With r²SCAN, we obtain for Li3Mn2Sn2 (Cmmm) an atomic volume of 30.5 Å³ per atom.
Calculations on triclinic Na<sub>2</sub>CaFe<sub>2</sub>O<sub>5</sub> (#2) with r2SCAN+U yield an atomic volume of 11.2 Å³ per atom.
With PBE, we obtain for Al3O3(PO4) (R3m) a calculated E<sub>g</sub> (direct) of 5.36 eV.
Calculations on tetragonal RbKTe (#129) with r2SCAN+rVV10 yield an atomic volume of 43.2 Å³ per atom.
Calculations on tetragonal NiPd<sub>2</sub>Pt (#139) with PBE yield a mass density of 13.42 g/cm^3, an energy above the lowest-energy combination of other phases of 43 meV/atom, a cohesive energy (E<sub>coh</sub>) of 4.43 eV/atom and a DOS(E<sub>F</sub>) of 1.50 per eV per atom.
Calculations on cubic LiCdSb (#216) (start: HSE06) with GW (G0W0@HSE06) yield a calculated band gap of 1.15 eV.
With r²SCAN, we obtain for M-YTaO4 (C2/c) a calculated E<sub>g</sub> (direct) of 4.81 eV. Measurements on it find an optical gap of 5.0 eV (single crystal, absorption edge from Tauc plots of polarized transmittance).
With r2SCAN+rVV10, we obtain for monoclinic AgVSe<sub>2</sub> (#8) a net spin moment of 0.50 μB per atom.
Calculations on Rb3NaMo2O8 (P-3m1) with r²SCAN yield a mass density of 3.88 g/cm^3, an energy above the lowest-energy combination of other phases of -3 meV/atom and a cohesive energy (E<sub>coh</sub>) of 4.93 eV/atom.
With r²SCAN, we obtain for hexagonal Ni<sub>9</sub>In<sub>5</sub> (#187) an atomic volume of 14.4 Å³ per atom.
Calculations on monoclinic La<sub>8</sub>(CN<sub>2</sub>)<sub>11</sub>I<sub>2</sub> (#12) with r2SCAN+rVV10 yield a mass density of 4.15 g/cm^3, an energy above the lowest-energy combination of other phases of 13 meV/atom and a cohesive energy (E<sub>coh</sub>) of 6.27 eV/atom.
Calculations on Li3BiN2 (P-3m1) with HSE06 yield a calculated band gap of 1.04 eV.
With r²SCAN, we obtain for monoclinic NaV<sub>2</sub>O<sub>5</sub> (#12) an atomic volume of 11.8 Å³ per atom. Measurements on NaV2O5 (Pmmn) find a volume of 12.25 Å³/atom (295 K, diffraction).
With r²SCAN, we obtain for orthorhombic WMoC (#33) a net spin moment of 0.00 μB per atom.
With r²SCAN, we obtain for rhombohedral Au<sub>3</sub>In<sub>2</sub>Bi (#166) a ΔE<sub>f</sub> of -0.18 eV/atom.
Calculations on orthorhombic Fe<sub>2</sub>NBr (#33) with r2SCAN+rVV10 yield an atomic volume of 16.5 Å³ per atom.
Calculations on tetragonal Ca<sub>2</sub>Be<sub>4</sub>Ge<sub>3</sub>B<sub>6</sub> (#123) with PBE yield a compression modulus of 99 GPa.
With r²SCAN, we obtain for tetragonal Mg<sub>2</sub>Zr (#139) (remark: the magnetic order is undecided) a largest local moment of 0.52 μB and an abs(P(E<sub>F</sub>)) of 10 %.
Calculations on Rb9Cr2P4H5 (C2/m) with r2SCAN+rVV10 yield a calculated band gap of 0.29 eV.
Calculations on hexagonal LiNiB (#180) with r²SCAN yield a net spin moment of 0.00 μB per atom.
With r2SCAN+rVV10, we obtain for triclinic Zr<sub>2</sub>MoO<sub>6</sub> (#2) a mass density of 5.69 g/cm^3, an energy above the lowest-energy combination of other phases of 147 meV/atom and a cohesive energy (E<sub>coh</sub>) of 7.00 eV/atom.
With r2SCAN+U, we obtain for trigonal Fe<sub>2</sub>CrO<sub>3</sub>F<sub>3</sub> (#147) (remark: the magnetic order is undecided) a net spin moment of 0.33 μB per atom.
With r²SCAN, we obtain for hexagonal Re<sub>2</sub>Co<sub>3</sub>Si (#194) an atomic volume of 11.4 Å³ per atom.
With r2SCAN+U, we obtain for triclinic FeTi<sub>2</sub>VO<sub>7</sub> (#2) an energy above the lowest-energy combination of other phases of 21 meV/atom.